DFT-HSE06 gives the neutral $\mathrm{V_{Rh}}$ defect in SnRhZrLi (F-43m) (32 atoms/cell) a theoretical widest band gap in the vicinity of the Fermi level of 0.900 eV, a theoretical energy gap between occupied and unoccupied states of 0.000 eV, a M$_{tot}$ per cell of 1 μ_B and a largest local magnetic moment (spin contribution) of 0.068 μ_B.
HISS predicts that MgCN$_{2}$ (110) (I-42d) (15.8 Å thin film) (remark: doubtful: the cells may differ in a second way, such as a distortion that only some of them made, so their differences needn't come from the stated change) has a conduction band minimum below the vacuum level of 1.71 eV.
HISS gives Cu$_{2}$NiCo (11-20) (R3m) (3.7 Å thin film) (remark: doubtful: it includes the strain energy of another functional's geometry) a γ$_{surf}$ of 1.53 J/m².
DFT-PBEsol predicts that the neutral $\mathrm{Al_{i}}$ defect in AlBP$_{2}$ (Pmn2$_{1}$) (32 atoms/cell) has a theoretical widest band gap in the vicinity of the Fermi level of 0.278 eV and a theoretical energy gap between occupied and unoccupied states of 0.000 eV.
DFT-HSE06 gives a (11-20) surface slab of InNbS$_{2}$ (around 8 angstroms thick, outermost niobium swapped out for antimony) a theoretical energy gap of 0.00 eV.
DFT-r2SCAN predicts that PdCo$_{2}$Sc$_{3}$ (110) (P4/mmm) (8.9 Å thin film) has a workfunction of 3.96 eV.
DFT-r2SCAN gives ZnAs2 (P43212) a unit cell dimension a of 5.379 Å and a unit-cell parameter c of 19.34 Å.
PET-OMat-S (machine-learned potential) predicts that the neutral $\mathrm{Pt_{W}}$ defect (next to 4 Cu and 8 Pt) in CuPt$_{4}$CoW$_{2}$ (P4/mmm) (pure-element reservoirs, 32-atom supercell) has a formation energy E$_{f}$ of -2.07 eV.
DFT-PBEsol gives Bi$_{2}$EuCa$_{3}$Sb$_{4}$ (Cm) an electronic density of states near the Fermi level (within about 0.4 eV) of 0.972 states/eV per atom, a spin polarisation in the vicinity of the Fermi level of 58.01 %, a largest local magnetic moment (spin contribution) of 6.519 μ_B and a formation energy referenced to the Immm phases of Ca$_{2}$BiSb$_{2}$ and Eu$_{2}$BiSb$_{2}$ of 0.354 meV per atom.
rVV10+U predicts that the $\mathrm{Fe_{Cu}}$ defect in CuSbTe (Pnma) (1 in every 8 substituted) (remark: doubtful: the moment doesn't fit the electron count, so bands are partly filled on this k-mesh) has a M$_{tot}$ per cell of 2.896 μ_B and a largest local magnetic moment (spin contribution) of 2.847 μ_B.
vdW-DF2 predicts that a (101) surface slab of IrNb (with a thickness of about 9 Å) has an electronic density of states near the Fermi level (within about 0.2 eV) of 0.879 states/eV per atom.
DFT-r2SCAN predicts that CaBaF$_{2}$ (11-20) (R-3m) (10.9 Å thin film) has a workfunction of 2.08 eV.
r2SCAN+SOC gives Al$_{7}$Ni$_{2}$Co$_{3}$Pt$_{2}$ (P2/m) a total magnetic moment per atom of 0.25 μB per atom.
RPA@PBEsol predicts that Nb2CrFe2Ru (C2/m) (remark: doubtful: it includes the strain energy of another functional's geometry) has a formation energy referenced to the R-3m phases of Nb$_{2}$CrFe$_{3}$ and Nb$_{2}$CrRu$_{3}$ of 1.295 meV per atom.
HSE12 predicts that the neutral $\mathrm{V_{Te}}$ defect (site 3 of 3) in Cd$_{7}$S$_{3}$SeTe$_{3}$ (R3m) (42 atoms/cell) has a theoretical widest band gap in the vicinity of the Fermi level of 1.230 eV and a theoretical energy gap between occupied and unoccupied states of 1.230 eV.
DFT-PBEsol gives Sr2Sn3O8 (C2/m) an elastic Debye temperature θ$_{D}$ of 378.7 K.
HISS predicts that the (001) surface of TlIO4 (I41/a) (12.6 Å film) has a conduction band minimum below the vacuum level of 4.31 eV.
r2SCAN+rVV10 gives GeBi$_{2}$Te$_{4}$ (R-3m) a theoretical widest band gap in the vicinity of the Fermi level of 0.809 eV and a theoretical energy gap between occupied and unoccupied states of 0.809 eV. Measurements on GeBi2Te4 (R-3m) find a band gap of 0.2 eV.
DFT-r2SCAN gives Hg$_{5}$Cd$_{2}$Te$_{7}$ (I-4m2) a unit cell dimension a of 4.658 Å and a unit-cell parameter c of 45.75 Å.
r2SCAN+D3(BJ) gives the neutral $\mathrm{v_{V}}$ defect in VRbN$_{2}$ (Fd-3m) (pure-element reservoirs, 32-atom supercell) a formation energy E$_{f}$ of 12.23 eV.
DFT-PBEsol gives Ta2MoPd (P4/mmm) an electronic density of states near the Fermi level (within about 0.2 eV) of 0.813 states/eV per atom, an average electron speed at the Fermi level of 4.291 10⁵ m/s, a Voigt–Reuss–Hill shear modulus of 75.59 GPa, an E$_{Hill}$ of 204.5 GPa, an elastic stiffness coefficient c$_{11}$ of 345.3 GPa and an elastic stiffness coefficient c$_{12}$ of 189.8 GPa.
DD-RSH-CAM predicts that BiLa$_{3}$O$_{6}$ (R-3) has a theoretical widest band gap in the vicinity of the Fermi level of 4.625 eV and a theoretical energy gap between occupied and unoccupied states of 4.625 eV.
DFT-PBEsol predicts that Ga substituting for Au in Ti3AuH3 (Pm-3n) (1 in 4) has an electronic density of states near the Fermi level (within about 0.4 eV) of 0.577 states/eV per atom.
r2SCAN+rVV10 gives the $\mathrm{Na_{Nb}}$ defect in double perovskite NbAlSr$_{2}$O$_{6}$ (1 in every 4 substituted) a M$_{tot}$ per cell of 3.96 μ_B and a largest local magnetic moment (spin contribution) of 0.382 μ_B.
DFT-HSE06 predicts that InPt$_{2}$Hf$_{2}$Sb (I-42d) has a theoretical lowest direct bandgap of 1.181 eV and a hole conductivity effective mass (directional harmonic mean) of 0.402 m₀.
EAM (force field) predicts that Ag7Al3 (P-1) (remark: without LO-TO splitting) has an ω$_{max}$(Γ) of 241 cm^-1.
BEEF-vdW gives CuSr$_{2}$O$_{3}$ (Immm) an electronic density of states near the Fermi level (within about 0.4 eV) of 0.132 states/eV per atom.
DFT-PBEsol gives the (100) surface of Mo6Ag (Fmmm) (7.8 Å film) a theoretical energy gap of 0.00 eV.
PET-OMAD-S (machine-learned potential) gives Mo$_{3}$WP$_{6}$As$_{2}$ (Cm) a Voigt–Reuss–Hill shear modulus of 105.5 GPa, an E$_{Hill}$ of 262.7 GPa, a Poisson's ratio from the Hill-averaged bulk and shear moduli of 0.245, a longitudinal acoustic velocity (polycrystalline average) of 6.469 km/s, a transverse sound velocity v$_{t}$ of the polycrystalline aggregate of 3.757 km/s and an elastic Debye temperature θ$_{D}$ of 503.8 K.
DFT-PBEsol gives RbBr$_{2}$Cl (Cm) (remark: without LO-TO splitting) an ω$_{max}$(Γ) of 224 cm^-1.
DFT-PBEsol predicts that In$_{4}$Ag$_{2}$PdBa (10-10) (R-3m) (5.4 Å thin film) has a γ$_{surf}$ of 0.73 J/m².
DFT (LDA) predicts that Mn substituting for Cr (site 3 of 4) in TlCr3Se5 (P-1) (1 in 12) (remark: doubtful: it includes the strain energy of another functional's geometry) has a substitution energy E$_{sub}$ of 0.14 eV.